DFT results

With r2SCAN meta-GGA, we obtain for a (111)-oriented AgO surface (No. 14) a work function of 5.89 eV. With Boltzmann equation in r2SCAN+rVV10, we obtain for In2SnTe (I-42d) a fraction of the phonon thermal conductivity carried by interband tunneling at 300 K (r2SCAN BTE) of 2.00 %, a lattice thermal conductivity anisotropy ratio κ_max/κ_min at 300 K (BTE, r2SCAN) of 1.13, a lattice thermal conductivity along the least conductive direction at 300 K (BTE, r2SCAN) of 3.66 W/m-K, a r2SCAN BTE mode-averaged phonon linewidth normalized by frequency at 300 K of 2.00 % and a direction-averaged lattice thermal conductivity κ_L at 300 K from dispersion-corrected r2SCAN of 4 W/m-K. Calculations on a (110)-oriented Ti6Rh7Al16 surface (No. 225) with r2SCAN meta-GGA yield a surface formation energy of 1.87 J/m2. Calculations on a (100)-oriented Na5Gd4Si4O16F surface (No. 82) with r2SCAN meta-GGA yield a surface formation energy of 0.85 J/m2. With r2SCAN, quasi-harmonic to first order, we obtain for MnCo3B4 (No. 6) a direction-averaged linear expansion coefficient α_L(300 K) computed with the r2SCAN functional of 10.0 ×10⁻⁶ K⁻¹, a linear thermal expansivity α averaged from 300 K to 1000 K using the r2SCAN meta-GGA of 11.7 ×10⁻⁶ K⁻¹, a mode-averaged Grüneisen parameter at 300 K calculated with the r²SCAN functional of 1.94 and a thermal pressure coefficient αK_T at 300 K calculated with r²SCAN of 7.61 MPa/K. Calculations on HfTi5N5 (No. 8) with r2SCAN meta-GGA yield a mean atomic volume of 10.7 Å^3/atom. With r2SCAN+U, we obtain for NdCrO3 (Pnma) a mean atomic volume of 11.6 Å^3/atom. Experimentally, NdCrO3 (Pnma) has a volume of 11.33 Å³/atom (diffraction). With r2SCAN meta-GGA, we obtain for the (211) surface of B2 ZrRu (Pm-3m) a surface formation energy of 2.41 J/m2. With r2SCAN meta-GGA, we obtain for Pt5Cu2Sn (No. 55) a width of the energy window where the principal components of Re ε differ in sign of 0.00 eV, a C*_ab of 6, a lightness in CIE L*a*b* colour space of 85, a CIELAB a* of 0.00, a b* color value (+ yellow, − blue) of 6 and a lowest of the three principal plasma energies of 3.60 eV. With r2SCAN, from the elastic constants, we obtain for SrZrO3 (Pnma) a longitudinal elastic wave velocity of the polycrystalline aggregate of 7.18 km s⁻¹, a v_t (polycrystal) of 4.07 km s⁻¹ and a Debye temperature (T_D) derived from the elastic tensor of 560 K. With r2SCAN meta-GGA, we obtain for a (100)-oriented Th6Cd23 surface (No. 225) (remark: perhaps lowered by a distortion) a surface formation energy of 0.91 J/m2. Calculations on Sc6ReO12 (R-3) with r2SCANh yield a computed band gap of 1.46 eV. With G0W0 from r2SCAN, we obtain for ZrGeSi (No. 63) a G0W0 electron lifetime at 2 eV of 13.9 fs, a hot-electron inelastic mean free path at 2 eV calculated with G0W0 of 6.2 nm, a hot-electron inelastic mean free path at 5 eV calculated with G0W0 of 1.3 nm, a G0W0 quasiparticle lifetime of holes 2 eV below the Fermi level of 16.1 fs and a hole IMFP at 2 eV (G0W0) of 7.6 nm. Calculations on CaMg14NiO16 (No. 47) with r2SCAN+U yield a net magnetic moment μ of 0.00 μ_B/atom. With r2SCAN+rVV10, we obtain for CaLaGa3OS6 (No. 4) a ΔH_f of -1.69 eV per atom. With r2SCAN+rVV10, we obtain for Cs3Au3As2 (No. 166) a bulk modulus of 24 GPa.